We ran revTPSS on monoclinic tungsten dioxide (P2$_{1}$/c, No. 14) and found that its spin magnetic moment of W is 0.00 μB. In experiments on AuRbI3 (C2/m), a = 13.447, b = 7.873, c = 8.767 Å (single crystal, 200 K, single-crystal X-ray diffraction, on the paper's own axes). When AuRbI$_{3}$ (C2/m, No. 12) is calculated with PBE+D3, the unit-cell edge length a is 13.405 Å, the lattice parameter b is 7.925 Å, the cell length c is 8.522 Å and the β is 119.09 degrees.